[DFT (r2SCAN)] PSi (Pm): density = 2.22 g/cm³, energy above competing phases = 57 meV/atom, cohesive energy = 4.16 eV/atom; vs experiment: PSi (Cmc21): density 2.4 g/cm³ (powder)
[hybrid DFT (HSE06)] As2S2Te (C2): calculated band gap = 1.86 eV
[r²SCAN+rVV10] AgAuCu2Dy4Se6Sr4Te6 (Pm) (remark: 4f levels left out): calculated band gap = 0.71 eV
[r²SCAN+U] magnesium titanium oxide MgTiO2 (C2/m): volume = 9.9 Å³/atom
[hybrid DFT (HSE06)] CdCu2S4Si (P-42m): volume = 19.6 Å³/atom; vs experiment: CdCu2S4Si (Pmn21): volume 19.24 Å³/atom (diffraction)
[DFT (r2SCAN)] BNbSi (Cmcm): net moment = 0.00 μB/atom
[r²SCAN with independent particles and HSE06's gap, at 589 nm] tungsten sulfide WS2 (P63/mmc): birefringence at 589 nm, if that lies below the direct gap = 0.992, refractive index at 589 nm, if that lies below the direct gap = 3.86
[DFT (r2SCAN)] yttrium iridium aluminum hydride Y2IrAlH12 (I-42d), (110) slab: ionization energy = 5.98 eV
[DFT (r2SCAN)] MgSnBi2 intermetallic (I-42d): bulk modulus = 34 GPa
[DFT (r2SCAN)] thallium barium niobium oxide TlBa2NbO6 (R-3), (10-11) slab (remark: may be polar): surface energy = 1.18 J/m2
[DFT (r2SCAN)] CdZnTeS (Pca21): lattice thermal conductivity in its best direction at 300 K by the Boltzmann equation in r2SCAN = 3.80 W/(m K)
[r²SCAN+U] copper magnesium oxide Cu2MgO4 (Fd-3m): volume = 10.2 Å³/atom
[a learned potential, harmonic, on a structure that the potential relaxed and DFT didn't] F20Pb7Sb2 (C2/m): lowest optical phonon at Γ (negative if imaginary) by a learned potential = 22 cm⁻¹, highest phonon at Γ without the LO shift by a learned potential = 545 cm⁻¹, lowest phonon among the waves that double the cell (negative if imaginary) by a learned potential = 9 cm⁻¹, most imaginary phonon (negative, or 0 if there is none) by a learned potential = 0 cm⁻¹, top of the phonon spectrum by a learned potential = 572 cm⁻¹, mean phonon frequency by a learned potential = 182 cm⁻¹
[r²SCAN with the gap of HSE06, with independent particles] AsBCa16N32Si14 (P2): highest principal long-wave refractive index = 2.11, energy of the single oscillator that stands for its dispersion = 9.2 eV
[Boltzmann equation in PET-MAD, on a structure that the potential relaxed and DFT didn't] Tl2Pb3In10Te19 (C2), temperature: 300: share of the lattice thermal conductivity that is tunnelling between modes at 300 K by the Boltzmann equation in a learned potential = 28.72 %, share of the heat-carrying phonons' scattering that is by four-phonon collisions at 300 K by the Boltzmann equation in a learned potential = 9.2 %, free path beyond which half of the heat is carried at 300 K by the Boltzmann equation in a learned potential = 30.4 nm, lattice thermal conductivity along a at 300 K by the Boltzmann equation in a learned potential = 0.30 W/(m K), lattice thermal conductivity along b at 300 K by the Boltzmann equation in a learned potential = 0.22 W/(m K), lattice thermal conductivity along c at 300 K by the Boltzmann equation in a learned potential = 0.25 W/(m K)
[DFT (r2SCAN)] Lu3AlO6 (Ia-3): net moment = 0.00 μB/atom